SrRuZn (space group P-6m2)
functional: mBEEF
electronic density of states near the Fermi level (within about 0.2 eV): 0.742 states/eV per atom
mean carrier speed at the Fermi energy: 3.819 10⁵ m/s

Pt$_{2}$S$_{2}$SeTe (space group Pm, no. 6), +2.25% shear, axes [010] and [100]
functional: LDA
electronic density of states near the Fermi level (within about 0.2 eV): 0.250 states/eV per atom

Sn3O4 (space group P21/c), +2.4% biaxial strain in the (100) plane
functional: HSE06
calculated min. direct gap: 2.990 eV

WMo4C5 (space group P-6m2)
functional: PBEsol
electronic density of states near the Fermi level (within about 0.2 eV): 0.204 states/eV per atom
shear modulus (VRH average): 261.0 GPa
Young's modulus E in the Hill approximation: 637.1 GPa
single-crystal elastic constant C11: 663.2 GPa
single-crystal elastic constant C12: 233.7 GPa
single-crystal elastic constant C13: 184.1 GPa

TaTi$_{2}$Mo$_{3}$ intermetallic (space group P4/mmm, no. 123)
functional: PBEsol
remark: without LO-TO splitting
maximum zone-center phonon frequency (no LO-TO splitting): 260 1/cm

Nb$_{4}$N$_{3}$ (niobium nitride) (space group Cmmm, no. 65)
functional: r2SCAN+D3(BJ)
formation energy per atom: -1.14 eV atom⁻¹

CaAg$_{2}$Cu$_{4}$ intermetallic (space group I4/mmm, no. 139)
functional: LDA
electronic density of states near the Fermi level (within about 0.2 eV): 0.349 states/eV per atom

Cs2ThBr5I (space group I4mm), -0.8% uniaxial strain along [100]
functional: r²SCAN
volume per atom: 42.1 Å^3/atom

Al$_{6}$Si$_{5}$ (aluminum silicide) (space group R-3c, no. 167), (0001) plane strained biaxially by -2.4%
functional: DD-RSH-CAM
calculated min. direct gap: 1.000 eV

Ba$_{2}$Au intermetallic (space group P-3m1, no. 164)
functional: SevenNet-l3i5 (machine-learned potential)
volume per atom: 51.7 Å^3/atom

Al$_{4}$N$_{3}$Sb (space group Pmm2, no. 25), in the unit cell of Al$_{4}$N$_{3}$As
functional: PBEsol+D3(BJ)
calculated electronic band gap: 0.00 eV

magnesium indium telluride (space group P-42m, no. 111)
functional: rMGGAC
hole effective mass (harmonic mean over directions): 0.469 mₑ

2H-tungsten ditelluride, uniaxial ε_[0001] = +2%, ε$_{⊥}$ = 0
functional: r2SCAN+rVV10
mean NN distance: 2.728 Å
minimum distance from Te to its nearest neighbors: 2.728 Å
distance from Te to its farthest first-shell neighbor: 2.728 Å

Hf$_{2}$GaN (hafnium gallium nitride) (space group P6$_{3}$/mmc, no. 194), uniaxially strained by +1.5% along [1-100]
functional: LAK
remark: doubtful
electronic density of states near the Fermi level (within about 0.2 eV): 0.289 states/eV per atom

MgCd$_{2}$WO$_{6}$ (magnesium cadmium tungsten oxide) (space group R3, no. 146), +1.5% shear, axes [0001] and [11-20]
functional: r²SCAN
mean NN distance: 1.990 Å
minimum distance from Mg to its nearest neighbors: 2.049 Å
distance from Mg to its farthest first-shell neighbor: 2.134 Å

CaMgZn$_{2}$Cd intermetallic (space group I-4m2, no. 119)
functional: HSE06
calculated electronic band gap: 0.00 eV

CdSnGeO$_{5}$ (space group C2/c, no. 15)
functional: HISS
calculated min. direct gap: 4.782 eV

LiBa$_{2}$CuP$_{2}$ (lithium barium copper phosphide) (space group P-6m2, no. 187)
functional: PBEsol
formation energy per atom: -0.84 eV atom⁻¹

ordered Ba$_{2}$Zn$_{0.5}$Cd$_{0.5}$ (space group Cmmm, no. 65)
functional: HSE06
volume per atom: 46.6 Å^3/atom

Ca3Li2Zn2P4 (space group P-3m1)
functional: HSE06
bulk modulus B: 61 GPa

BaS$_{2}$O$_{6}$ (space group R3, no. 146), in the unit cell of CaS$_{2}$O$_{6}$
functional: SCAN+rVV10
calculated min. direct gap: 6.252 eV

NaZnP (sodium zinc phosphide) (space group P6$_{3}$/mmc, no. 194)
functional: HSE06
formation energy per atom: -0.50 eV atom⁻¹

gold(I) cyanide (space group P6mm, no. 183)
functional: MS-PBEl
remark: doubtful: it includes the strain energy of another functional's geometry
formation energy per atom: 0.44 eV atom⁻¹

LaIn intermetallic (space group Imma, no. 74)
functional: AM05
volume per atom: 28.9 Å^3/atom

Pb$_{2}$TiF$_{8}$ (lead titanium fluoride) (space group C2/m, no. 12)
functional: LDA
bulk modulus B: 83 GPa

GaAl2P2As (space group P3m1)
functional: evGW@r2SCAN
calculated min. direct gap: 2.914 eV

B2 RhAl (space group Pm-3m), -3% biaxial strain in the (110) plane
functional: r²SCAN
density: 8.493 g/cm^3
mean NN distance: 2.501 Å
minimum distance from Al to its nearest neighbors: 2.501 Å
distance from Al to its farthest first-shell neighbor: 2.592 Å
out-of-plane strain normal to (110): 2.215 %
measured: unstrained RhAl (Pm-3m): density 8.1 g/cm³ (X-ray)

W$_{3}$Ru intermetallic (space group Pm-3m, no. 221)
functional: MS0
volume per atom: 15.2 Å^3/atom

GaAl$_{3}$Sb$_{3}$As (space group Pmm2, no. 25), (100) plane strained biaxially by +1.5%
functional: r²SCAN
strain energy: 4.853 meV atom⁻¹
avg. in-plane stress (+ = tension): 1.845 GPa

Ti$_{2}$Ru$_{2}$CN (space group Imm2, no. 44)
functional: PBEsol
volume per atom: 11.6 Å^3/atom

ordered Ba$_{2}$As$_{0.5}$P$_{0.5}$ (space group P4/mmm, no. 123)
functional: PBEsol
electronic density of states near the Fermi level (within about 0.2 eV): 0.808 states/eV per atom
shear modulus (VRH average): 10.34 GPa
Young's modulus E in the Hill approximation: 27.89 GPa
single-crystal elastic constant C11: 44.49 GPa
single-crystal elastic constant C12: 30.40 GPa
single-crystal elastic constant C13: 17.56 GPa

RbIO3 (space group R3m)
functional: SevenNet-0+D3(BJ) (machine-learned potential)
volume per atom: 18.8 Å^3/atom
measured: RbIO3 (Pm-3m): volume 18.47 Å³/atom (diffraction)